Calculated properties

1. Ga3ScAl2N6 [P31m]: PBEsol lattice parameter a 5.583 Å, lattice parameter c 5.105 Å, ρ 4.725 g/cm³, mean distance to the closest neighbouring atom 1.928 Å
2. cubic perovskite sodium niobium oxide: PBEsol lattice parameter a 3.942 Å, ρ 4.441 g/cm³, mean distance to the closest neighbouring atom 2.135 Å, shortest Nb nearest-neighbor distance 1.971 Å [experiment: a = 3.9 Å (perovskite (E2_1), indexed as cubic perovskite type); NaNbO3 (orthorhombic, Pbcm): density 4.55 g/cm³]
3. Ni3Ag3Sn2 [Pm]: r2SCAN lattice parameter a 5.447 Å, cell length b 4.282 Å, lattice parameter c 5.466 Å, ρ 9.754 g/cm³, mean distance to the closest neighbouring atom 2.608 Å, lattice parameter β (conventional cell) 100.2 deg
4. Mn2Tl2O5 [Cmc21, No. 36]: PBE+U lattice parameter a 3.234 Å, cell length b 10.95 Å, lattice parameter c 13.50 Å
5. half-Heusler MnPtSn [F-43m, No. 216], biaxial ε∥ = -1%, (111) plane: PBEsol lattice parameter a 6.103 Å, ρ 10.78 g/cm³, mean distance to the closest neighbouring atom 2.637 Å, shortest Mn–X distance (X in the first shell) 2.635 Å, d_max from Mn to its first coordination shell 2.665 Å, strain perpendicular to the (111) plane 1.222 % [experiment: unstrained MnPtSn (F-43m): a = 6.263 Å (diffraction)]
6. In2TeSe [R3m]: PBE+D3(BJ) lattice parameter a 4.174 Å, lattice parameter c 25.37 Å, ρ 5.678 g/cm³, mean distance to the closest neighbouring atom 2.747 Å
7. HfGeTi2O8 [Pmm2, No. 25]: r²SCAN+rVV10 lattice parameter a 3.095 Å, cell length b 3.684 Å, lattice parameter c 11.44 Å, ρ 6.048 g/cm³, mean distance to the closest neighbouring atom 1.887 Å
8. fcc nickel: PBEsol lattice parameter a 3.467 Å [experiment: a = 3.524 Å (fcc)]
9. SbGaSeTe2 [R3m]: PBE+D3(BJ) lattice parameter a 4.051 Å, lattice parameter c 28.50 Å, ρ 6.465 g/cm³, mean distance to the closest neighbouring atom 2.845 Å
10. InGa2B3N6 [P3m1, No. 156], 3 GPa: PBE lattice parameter a 2.941 Å, lattice parameter c 14.85 Å, ρ 5.537 g/cm³, mean distance to the closest neighbouring atom 1.686 Å, shortest In–X distance (X in the first shell) 2.040 Å, d_max from In to its first coordination shell 2.107 Å
11. Cu7Zn [P2/m], -3% uniaxial strain along [100]: PBEsol lattice parameter a 4.257 Å, cell length b 2.593 Å, lattice parameter c 8.490 Å, ρ 9.237 g/cm³, mean distance to the closest neighbouring atom 2.489 Å, shortest Zn–X distance (X in the first shell) 2.492 Å
12. β-tetraphosphorus pentasulfide, 2 GPa: r²SCAN+D3(BJ) lattice parameter a 6.172 Å, cell length b 10.42 Å, lattice parameter c 6.408 Å, ρ 2.542 g/cm³, mean distance to the closest neighbouring atom 2.099 Å, shortest P–X distance (X in the first shell) 2.092 Å [experiment: P4S5 (β, P21/m) at ambient pressure: density 2.26 g/cm³ (single crystal, X-ray density, X-ray diffraction)]
13. WMo3Se2Te6 [P3m1, No. 156], biaxial ε∥ = +1.5%, (0001) plane: rev-vdW-DF2 lattice parameter a 3.528 Å, lattice parameter c 27.40 Å, ρ 7.843 g/cm³, mean distance to the closest neighbouring atom 2.684 Å, shortest Mo–X distance (X in the first shell) 2.582 Å, d_max from Mo to its first coordination shell 2.740 Å
14. WMoS4 [C2/m, No. 12], 3 GPa: PBE+D3(BJ) lattice parameter a 24.09 Å, cell length b 3.127 Å, lattice parameter c 5.417 Å, ρ 6.814 g/cm³, mean distance to the closest neighbouring atom 2.393 Å
15. RbMnMo2O8 [C2/m, No. 12]: PBE+U lattice parameter a 9.967 Å, cell length b 5.764 Å, lattice parameter c 7.850 Å, lattice parameter β (conventional cell) 92.20 deg
16. CdZn5S6 [P3m1, No. 156]: PBEsol lattice parameter a 3.827 Å, lattice parameter c 18.98 Å, ρ 4.357 g/cm³, mean distance to the closest neighbouring atom 2.334 Å, shortest Zn–X distance (X in the first shell) 2.311 Å, d_max from Zn to its first coordination shell 2.337 Å
17. SrEuAu2 [Pnma, No. 62]: PBE+U lattice parameter a 15.92 Å, cell length b 4.803 Å, lattice parameter c 6.184 Å
18. Ba2SbVO6 [Pm, No. 6]: PBEsol lattice parameter a 3.993 Å, cell length b 6.309 Å, lattice parameter c 7.203 Å, ρ 5.168 g/cm³, mean distance to the closest neighbouring atom 1.999 Å, lattice parameter β (conventional cell) 105.8 deg
19. trigonal antimony triiodide, 8 GPa: PBE+D3(BJ) lattice parameter a 6.824 Å, lattice parameter c 18.64 Å, ρ 6.660 g/cm³, mean distance to the closest neighbouring atom 2.929 Å, shortest I–X distance (X in the first shell) 2.929 Å, d_max from I to its first coordination shell 2.938 Å [experiment: SbI3 (R-3) at ambient pressure: density 4.85 g/cm³; SbI3 (trigonal (red), AsI3 type, R-3) at ambient pressure: a = 7.485, c = 20.93 Å (298 K, X-ray powder diffraction)]
20. KLiTe2 [P63/mmc, No. 194]: PBE lattice parameter a 4.958 Å, lattice parameter c 13.46 Å, ρ 3.492 g/cm³, mean distance to the closest neighbouring atom 3.051 Å, shortest Li–X distance (X in the first shell) 3.181 Å, d_max from Li to its first coordination shell 3.181 Å
21. BaPb [Cmcm, No. 63], biaxial ε∥ = -1.6%, (001) plane: PBEsol lattice parameter a 5.223 Å, cell length b 12.47 Å, lattice parameter c 4.845 Å, ρ 7.253 g/cm³, mean distance to the closest neighbouring atom 3.351 Å, shortest Pb–X distance (X in the first shell) 3.112 Å [experiment: BaPb (Cmcm): a = 5.29, b = 12.6, c = 4.78 Å (on the paper's own axes)]
22. Ti5TaAl2C4 [P3m1, No. 156], biaxial ε∥ = +1.2%, (0001) plane: r2SCAN lattice parameter a 3.119 Å, lattice parameter c 18.51 Å, ρ 5.562 g/cm³, mean distance to the closest neighbouring atom 2.251 Å, shortest Al–X distance (X in the first shell) 2.877 Å, d_max from Al to its first coordination shell 3.119 Å
23. β-Fe2PO5 [I41/amd, No. 141], +1.6% strain applied along the [001] axis: r2SCAN lattice parameter a 5.319 Å, lattice parameter c 12.69 Å, ρ 4.122 g/cm³, mean distance to the closest neighbouring atom 1.729 Å, shortest P–X distance (X in the first shell) 1.529 Å, d_max from P to its first coordination shell 1.529 Å [experiment: unstrained Fe2PO5 (α, Pnma): density 4.039 g/cm³ (single crystal); unstrained Fe2PO5 (I41/amd): a = 5.336, c = 12.457 Å (293 K, diffraction)]
24. TaNbV [Imma, No. 74], biaxial ε∥ = -0.75%, (001) plane: PBE lattice parameter a 5.158 Å, cell length b 5.266 Å, lattice parameter c 7.418 Å, ρ 10.71 g/cm³, mean distance to the closest neighbouring atom 2.743 Å, shortest V–X distance (X in the first shell) 2.579 Å